Calculated properties

Boltzmann equation in the hybrid HSE06 predicts that tetragonal AgCuHgSiS₄ (space group I4̄, No. 82) (temperature: 300) has a HSE06-BTE ⟨κl⟩ at 300 K of 1.12 W/(m K), a LTC in the most thermally resistive direction at 300 K from the phonon Boltzmann equation at the HSE06 level of 0.82 W/(m K), a ratio of largest to smallest principal lattice thermal conductivity at 300 K from the phonon Boltzmann equation at the HSE06 level of 1.54, an average phonon linewidth-to-frequency ratio at 300 K from the Boltzmann transport equation with HSE06 of 5.16 % and a ratio of coherences' conductivity κC to total lattice thermal conductivity at 300 K (Boltzmann equation, HSE06) of 11.88 %.
Boltzmann equation in the hybrid HSE06 predicts that foordite (tin niobate) (temperature: 300) has a HSE06-BTE ⟨κl⟩ at 300 K of 1.86 W/(m K), a LTC in the most thermally resistive direction at 300 K from the phonon Boltzmann equation at the HSE06 level of 1.45 W/(m K), a ratio of largest to smallest principal lattice thermal conductivity at 300 K from the phonon Boltzmann equation at the HSE06 level of 1.73, an average phonon linewidth-to-frequency ratio at 300 K from the Boltzmann transport equation with HSE06 of 5.00 % and a ratio of coherences' conductivity κC to total lattice thermal conductivity at 300 K (Boltzmann equation, HSE06) of 33.83 %.
Boltzmann equation in the hybrid HSE06 gives baddeleyite-type niobium oxynitride (temperature: 300) a HSE06-BTE ⟨κl⟩ at 300 K of 20.57 W/(m K), a LTC in the most thermally resistive direction at 300 K from the phonon Boltzmann equation at the HSE06 level of 19.75 W/(m K), a ratio of largest to smallest principal lattice thermal conductivity at 300 K from the phonon Boltzmann equation at the HSE06 level of 1.07, an average phonon linewidth-to-frequency ratio at 300 K from the Boltzmann transport equation with HSE06 of 0.99 % and a ratio of coherences' conductivity κC to total lattice thermal conductivity at 300 K (Boltzmann equation, HSE06) of 1.85 %.
Boltzmann equation in the hybrid HSE06 predicts that cubic Cd₆PtO₈ (space group Fm3̄m, No. 225) (temperature: 300) has a HSE06-BTE ⟨κl⟩ at 300 K of 4.70 W/(m K), a LTC in the most thermally resistive direction at 300 K from the phonon Boltzmann equation at the HSE06 level of 4.70 W/(m K), a ratio of largest to smallest principal lattice thermal conductivity at 300 K from the phonon Boltzmann equation at the HSE06 level of 1.00, an average phonon linewidth-to-frequency ratio at 300 K from the Boltzmann transport equation with HSE06 of 4.11 % and a ratio of coherences' conductivity κC to total lattice thermal conductivity at 300 K (Boltzmann equation, HSE06) of 8.46 %.
Boltzmann equation in the hybrid HSE06 predicts that AlSiAs (space group R3m) (temperature: 300) has a HSE06-BTE ⟨κl⟩ at 300 K of 60.03 W/(m K), a LTC in the most thermally resistive direction at 300 K from the phonon Boltzmann equation at the HSE06 level of 42.90 W/(m K), a ratio of largest to smallest principal lattice thermal conductivity at 300 K from the phonon Boltzmann equation at the HSE06 level of 1.60, an average phonon linewidth-to-frequency ratio at 300 K from the Boltzmann transport equation with HSE06 of 0.32 % and a ratio of coherences' conductivity κC to total lattice thermal conductivity at 300 K (Boltzmann equation, HSE06) of 0.10 %.
Boltzmann equation in the hybrid HSE06 gives scheelite-type samarium(III) arsenate (temperature: 300) a HSE06-BTE ⟨κl⟩ at 300 K of 7.89 W/(m K), a LTC in the most thermally resistive direction at 300 K from the phonon Boltzmann equation at the HSE06 level of 6.05 W/(m K), a ratio of largest to smallest principal lattice thermal conductivity at 300 K from the phonon Boltzmann equation at the HSE06 level of 1.45, an average phonon linewidth-to-frequency ratio at 300 K from the Boltzmann transport equation with HSE06 of 1.16 % and a ratio of coherences' conductivity κC to total lattice thermal conductivity at 300 K (Boltzmann equation, HSE06) of 2.81 %.
Boltzmann equation in the hybrid HSE06 predicts that KNbO2(SeO4)·H2O (space group P21/c) (temperature: 300) has a HSE06-BTE ⟨κl⟩ at 300 K of 1.12 W/(m K), a LTC in the most thermally resistive direction at 300 K from the phonon Boltzmann equation at the HSE06 level of 0.93 W/(m K), a ratio of largest to smallest principal lattice thermal conductivity at 300 K from the phonon Boltzmann equation at the HSE06 level of 1.31, an average phonon linewidth-to-frequency ratio at 300 K from the Boltzmann transport equation with HSE06 of 5.70 % and a ratio of coherences' conductivity κC to total lattice thermal conductivity at 300 K (Boltzmann equation, HSE06) of 43.00 %.
Boltzmann equation in the hybrid HSE06 gives tetragonal Sc₂MoO₆ (space group P4₂/mnm, No. 136) (temperature: 300) a HSE06-BTE ⟨κl⟩ at 300 K of 5.07 W/(m K), a LTC in the most thermally resistive direction at 300 K from the phonon Boltzmann equation at the HSE06 level of 5.05 W/(m K), a ratio of largest to smallest principal lattice thermal conductivity at 300 K from the phonon Boltzmann equation at the HSE06 level of 1.01, an average phonon linewidth-to-frequency ratio at 300 K from the Boltzmann transport equation with HSE06 of 5.50 % and a ratio of coherences' conductivity κC to total lattice thermal conductivity at 300 K (Boltzmann equation, HSE06) of 17.52 %.
Boltzmann equation in the hybrid HSE06 predicts that monoclinic Ag₂CdGeTe₂Se₂ (space group C2, No. 5) (temperature: 300) has a HSE06-BTE ⟨κl⟩ at 300 K of 0.92 W/(m K), a LTC in the most thermally resistive direction at 300 K from the phonon Boltzmann equation at the HSE06 level of 0.80 W/(m K), a ratio of largest to smallest principal lattice thermal conductivity at 300 K from the phonon Boltzmann equation at the HSE06 level of 1.26, an average phonon linewidth-to-frequency ratio at 300 K from the Boltzmann transport equation with HSE06 of 5.99 % and a ratio of coherences' conductivity κC to total lattice thermal conductivity at 300 K (Boltzmann equation, HSE06) of 10.45 %.
Boltzmann equation in the hybrid HSE06+D3 gives orthorhombic germanium diarsenide (space group Pbam, No. 55) (temperature: 300) (remark: relaxed again to a volume 8% smaller than its try's) a HSE06-BTE ⟨κl⟩ at 300 K of 9.39 W/(m K), a LTC in the most thermally resistive direction at 300 K from the phonon Boltzmann equation at the HSE06 level of 1.68 W/(m K), a ratio of largest to smallest principal lattice thermal conductivity at 300 K from the phonon Boltzmann equation at the HSE06 level of 13.84, an average phonon linewidth-to-frequency ratio at 300 K from the Boltzmann transport equation with HSE06 of 0.40 % and a ratio of coherences' conductivity κC to total lattice thermal conductivity at 300 K (Boltzmann equation, HSE06) of 1.00 %.
Boltzmann equation in the hybrid HSE06 predicts that tetragonal BaCu₂O₂ (space group I4₁/amd, No. 141) (temperature: 300) has a HSE06-BTE ⟨κl⟩ at 300 K of 2.51 W/(m K), a LTC in the most thermally resistive direction at 300 K from the phonon Boltzmann equation at the HSE06 level of 1.84 W/(m K), a ratio of largest to smallest principal lattice thermal conductivity at 300 K from the phonon Boltzmann equation at the HSE06 level of 1.55, an average phonon linewidth-to-frequency ratio at 300 K from the Boltzmann transport equation with HSE06 of 4.71 % and a ratio of coherences' conductivity κC to total lattice thermal conductivity at 300 K (Boltzmann equation, HSE06) of 12.91 %.
Boltzmann equation in the hybrid HSE06 gives monoclinic Pb₂YSbO₆ (space group C2/c, No. 15) (temperature: 300) a HSE06-BTE ⟨κl⟩ at 300 K of 1.41 W/(m K), a LTC in the most thermally resistive direction at 300 K from the phonon Boltzmann equation at the HSE06 level of 1.28 W/(m K), a ratio of largest to smallest principal lattice thermal conductivity at 300 K from the phonon Boltzmann equation at the HSE06 level of 1.23, an average phonon linewidth-to-frequency ratio at 300 K from the Boltzmann transport equation with HSE06 of 5.02 % and a ratio of coherences' conductivity κC to total lattice thermal conductivity at 300 K (Boltzmann equation, HSE06) of 33.78 %.
In experiments on CdTe (F-43m), the thermal conductivity is 7.5 W/(m K) (300 K). Boltzmann equation in the hybrid HSE06 gives cadmium telluride (temperature: 300) a HSE06-BTE ⟨κl⟩ at 300 K of 6.83 W/(m K), a LTC in the most thermally resistive direction at 300 K from the phonon Boltzmann equation at the HSE06 level of 6.83 W/(m K), a ratio of largest to smallest principal lattice thermal conductivity at 300 K from the phonon Boltzmann equation at the HSE06 level of 1.00, an average phonon linewidth-to-frequency ratio at 300 K from the Boltzmann transport equation with HSE06 of 2.21 % and a ratio of coherences' conductivity κC to total lattice thermal conductivity at 300 K (Boltzmann equation, HSE06) of 1.39 %.
Boltzmann equation in the hybrid HSE06 predicts that trigonal GaSiO₃ (space group P3̄1m, No. 162) (temperature: 300) has a HSE06-BTE ⟨κl⟩ at 300 K of 27.81 W/(m K), a LTC in the most thermally resistive direction at 300 K from the phonon Boltzmann equation at the HSE06 level of 27.60 W/(m K), a ratio of largest to smallest principal lattice thermal conductivity at 300 K from the phonon Boltzmann equation at the HSE06 level of 1.02, an average phonon linewidth-to-frequency ratio at 300 K from the Boltzmann transport equation with HSE06 of 1.18 % and a ratio of coherences' conductivity κC to total lattice thermal conductivity at 300 K (Boltzmann equation, HSE06) of 1.45 %.
Boltzmann equation in the hybrid HSE06 gives orthorhombic YMoO₃ (space group Pnma, No. 62) (temperature: 300) (remark: without scattering by spins) a HSE06-BTE ⟨κl⟩ at 300 K of 2.46 W/(m K), a LTC in the most thermally resistive direction at 300 K from the phonon Boltzmann equation at the HSE06 level of 2.08 W/(m K) and a ratio of largest to smallest principal lattice thermal conductivity at 300 K from the phonon Boltzmann equation at the HSE06 level of 1.50.
Boltzmann equation in the hybrid HSE06 predicts that trigonal Ba₅Ta₄O₁₅ (space group P3̄m1, No. 164) (temperature: 300) has a HSE06-BTE ⟨κl⟩ at 300 K of 2.58 W/(m K), a LTC in the most thermally resistive direction at 300 K from the phonon Boltzmann equation at the HSE06 level of 1.72 W/(m K), a ratio of largest to smallest principal lattice thermal conductivity at 300 K from the phonon Boltzmann equation at the HSE06 level of 1.76, an average phonon linewidth-to-frequency ratio at 300 K from the Boltzmann transport equation with HSE06 of 2.32 % and a ratio of coherences' conductivity κC to total lattice thermal conductivity at 300 K (Boltzmann equation, HSE06) of 18.00 %.
Boltzmann equation in the hybrid HSE06 predicts that cubic Ba₆HfO₈ (space group Fm3̄m, No. 225) (temperature: 300) has a HSE06-BTE ⟨κl⟩ at 300 K of 1.70 W/(m K), a LTC in the most thermally resistive direction at 300 K from the phonon Boltzmann equation at the HSE06 level of 1.70 W/(m K), a ratio of largest to smallest principal lattice thermal conductivity at 300 K from the phonon Boltzmann equation at the HSE06 level of 1.00, an average phonon linewidth-to-frequency ratio at 300 K from the Boltzmann transport equation with HSE06 of 6.37 % and a ratio of coherences' conductivity κC to total lattice thermal conductivity at 300 K (Boltzmann equation, HSE06) of 23.38 %.
Boltzmann equation in the hybrid HSE06 predicts that tetragonal HgBeTe₂ (space group I4̄2d, No. 122) (temperature: 300) has a HSE06-BTE ⟨κl⟩ at 300 K of 2.31 W/(m K), a LTC in the most thermally resistive direction at 300 K from the phonon Boltzmann equation at the HSE06 level of 2.17 W/(m K), a ratio of largest to smallest principal lattice thermal conductivity at 300 K from the phonon Boltzmann equation at the HSE06 level of 1.10, an average phonon linewidth-to-frequency ratio at 300 K from the Boltzmann transport equation with HSE06 of 1.90 % and a ratio of coherences' conductivity κC to total lattice thermal conductivity at 300 K (Boltzmann equation, HSE06) of 3.00 %.
Boltzmann equation in the hybrid HSE06 gives orthorhombic Cu₂MgSiSeS₃ (space group Pmn2₁, No. 31) (temperature: 300) a HSE06-BTE ⟨κl⟩ at 300 K of 3.50 W/(m K), a LTC in the most thermally resistive direction at 300 K from the phonon Boltzmann equation at the HSE06 level of 2.84 W/(m K), a ratio of largest to smallest principal lattice thermal conductivity at 300 K from the phonon Boltzmann equation at the HSE06 level of 1.42, a mean fractional phonon linewidth ⟨Γ/ω⟩ at T = 300 K from HSE06 of 3.0 % and a ratio of coherences' conductivity κC to total lattice thermal conductivity at 300 K (Boltzmann equation, HSE06) of 4.47 %.
Measurements on CuGaTe2 (I-42d) find a thermal conductivity of 7.4 W/(m K) (300 K). Boltzmann equation in the hybrid HSE06 gives chalcopyrite CuGaTe2 (space group I-42d) (temperature: 300) a HSE06-BTE ⟨κl⟩ at 300 K of 9.93 W/(m K), a LTC in the most thermally resistive direction at 300 K from the phonon Boltzmann equation at the HSE06 level of 9.76 W/(m K), a ratio of largest to smallest principal lattice thermal conductivity at 300 K from the phonon Boltzmann equation at the HSE06 level of 1.05 and an average phonon linewidth-to-frequency ratio at 300 K from the Boltzmann transport equation with HSE06 of 1.08 %.
Boltzmann equation in the hybrid HSE06 predicts that tetragonal In₂SbAs (space group I4̄2d, No. 122) (temperature: 300) has a HSE06-BTE ⟨κl⟩ at 300 K of 13.96 W/(m K), a LTC in the most thermally resistive direction at 300 K from the phonon Boltzmann equation at the HSE06 level of 13.32 W/(m K), a ratio of largest to smallest principal lattice thermal conductivity at 300 K from the phonon Boltzmann equation at the HSE06 level of 1.07 and an average phonon linewidth-to-frequency ratio at 300 K from the Boltzmann transport equation with HSE06 of 1.04 %.
Boltzmann equation in the hybrid HSE06+D3 gives chalcopyrite silver aluminium sulfide (temperature: 300) a HSE06-BTE ⟨κl⟩ at 300 K of 1.35 W/(m K), a LTC in the most thermally resistive direction at 300 K from the phonon Boltzmann equation at the HSE06 level of 1.21 W/(m K), a ratio of largest to smallest principal lattice thermal conductivity at 300 K from the phonon Boltzmann equation at the HSE06 level of 1.17, an average phonon linewidth-to-frequency ratio at 300 K from the Boltzmann transport equation with HSE06 of 3.64 % and a ratio of coherences' conductivity κC to total lattice thermal conductivity at 300 K (Boltzmann equation, HSE06) of 12.14 %.
Boltzmann equation in the hybrid HSE06 gives BeSiAsP (space group Cc) (temperature: 300) a HSE06-BTE ⟨κl⟩ at 300 K of 84.31 W/(m K), a LTC in the most thermally resistive direction at 300 K from the phonon Boltzmann equation at the HSE06 level of 81.63 W/(m K), a ratio of largest to smallest principal lattice thermal conductivity at 300 K from the phonon Boltzmann equation at the HSE06 level of 1.08, an average phonon linewidth-to-frequency ratio at 300 K from the Boltzmann transport equation with HSE06 of 0.20 % and a ratio of coherences' conductivity κC to total lattice thermal conductivity at 300 K (Boltzmann equation, HSE06) of 0.00 %.
Boltzmann equation in the hybrid HSE06 predicts that orthorhombic Gd₂TiO₅ (temperature: 300) (remark: without scattering by spins) has a HSE06-BTE ⟨κl⟩ at 300 K of 6.21 W/(m K), a LTC in the most thermally resistive direction at 300 K from the phonon Boltzmann equation at the HSE06 level of 4.86 W/(m K) and a ratio of largest to smallest principal lattice thermal conductivity at 300 K from the phonon Boltzmann equation at the HSE06 level of 1.76.
Boltzmann equation in the hybrid HSE06 gives cubic barium zinc tungstate (space group Fm3̄m, No. 225) (temperature: 300) a HSE06-BTE ⟨κl⟩ at 300 K of 3.98 W/(m K), a LTC in the most thermally resistive direction at 300 K from the phonon Boltzmann equation at the HSE06 level of 3.98 W/(m K), a ratio of largest to smallest principal lattice thermal conductivity at 300 K from the phonon Boltzmann equation at the HSE06 level of 1.00, an average phonon linewidth-to-frequency ratio at 300 K from the Boltzmann transport equation with HSE06 of 2.55 % and a ratio of coherences' conductivity κC to total lattice thermal conductivity at 300 K (Boltzmann equation, HSE06) of 8.99 %.
Boltzmann equation in the hybrid HSE06 gives monoclinic calcium copper selenite (space group C2/c, No. 15) (temperature: 300) (remark: without scattering by spins) a HSE06-BTE ⟨κl⟩ at 300 K of 2.72 W/(m K), a LTC in the most thermally resistive direction at 300 K from the phonon Boltzmann equation at the HSE06 level of 1.65 W/(m K) and a ratio of largest to smallest principal lattice thermal conductivity at 300 K from the phonon Boltzmann equation at the HSE06 level of 2.29.
Boltzmann equation in the hybrid HSE06 gives tetragonal Ag₂MgSiTe₄ (space group I4̄, No. 82) (temperature: 300) a HSE06-BTE ⟨κl⟩ at 300 K of 1.12 W/(m K), a LTC in the most thermally resistive direction at 300 K from the phonon Boltzmann equation at the HSE06 level of 1.09 W/(m K), a ratio of largest to smallest principal lattice thermal conductivity at 300 K from the phonon Boltzmann equation at the HSE06 level of 1.09, a mean fractional phonon linewidth ⟨Γ/ω⟩ at T = 300 K from HSE06 of 3.8 % and a ratio of coherences' conductivity κC to total lattice thermal conductivity at 300 K (Boltzmann equation, HSE06) of 7.60 %.
Boltzmann equation in the hybrid HSE06 predicts that monoclinic Y₂FeCrO₆ (space group P2₁/c, No. 14) (temperature: 300) (remark: without scattering by spins) has a HSE06-BTE ⟨κl⟩ at 300 K of 6.32 W/(m K), a LTC in the most thermally resistive direction at 300 K from the phonon Boltzmann equation at the HSE06 level of 6.15 W/(m K) and a ratio of largest to smallest principal lattice thermal conductivity at 300 K from the phonon Boltzmann equation at the HSE06 level of 1.07.
Boltzmann equation in the hybrid HSE06 gives orthorhombic MgVO₃ (space group Cmcm, No. 63) (temperature: 300) (remark: without scattering by spins) a HSE06-BTE ⟨κl⟩ at 300 K of 15.21 W/(m K), a LTC in the most thermally resistive direction at 300 K from the phonon Boltzmann equation at the HSE06 level of 12.79 W/(m K) and a ratio of largest to smallest principal lattice thermal conductivity at 300 K from the phonon Boltzmann equation at the HSE06 level of 1.31.
Boltzmann equation in the hybrid HSE06 gives triclinic Cu₃ZnV₄O₁₄ (space group P1, No. 1) (temperature: 300) (remark: without scattering by spins) a HSE06-BTE ⟨κl⟩ at 300 K of 1.79 W/(m K), a LTC in the most thermally resistive direction at 300 K from the phonon Boltzmann equation at the HSE06 level of 0.97 W/(m K) and a ratio of largest to smallest principal lattice thermal conductivity at 300 K from the phonon Boltzmann equation at the HSE06 level of 2.37.
Boltzmann equation in the hybrid HSE06 gives MgCdO2 (space group R-3m) (temperature: 300) a HSE06-BTE ⟨κl⟩ at 300 K of 7.94 W/(m K), a LTC in the most thermally resistive direction at 300 K from the phonon Boltzmann equation at the HSE06 level of 7.42 W/(m K), a ratio of largest to smallest principal lattice thermal conductivity at 300 K from the phonon Boltzmann equation at the HSE06 level of 1.11, an average phonon linewidth-to-frequency ratio at 300 K from the Boltzmann transport equation with HSE06 of 2.86 % and a ratio of coherences' conductivity κC to total lattice thermal conductivity at 300 K (Boltzmann equation, HSE06) of 4.36 %.
Boltzmann equation in the hybrid HSE06 predicts that orthorhombic AgMgInSe₃ (space group C222, No. 21) (temperature: 300) has a HSE06-BTE ⟨κl⟩ at 300 K of 1.58 W/(m K), a smallest principal value of the lattice thermal conductivity tensor at 300 K (HSE06) of 1.32 W/(m K), a κ_lat anisotropy (most conductive over least conductive direction) at T = 300 K in HSE06 of 1.3, a mean fractional phonon linewidth ⟨Γ/ω⟩ at T = 300 K from HSE06 of 3.1 % and a ratio of coherences' conductivity κC to total lattice thermal conductivity at 300 K (Boltzmann equation, HSE06) of 7.55 %.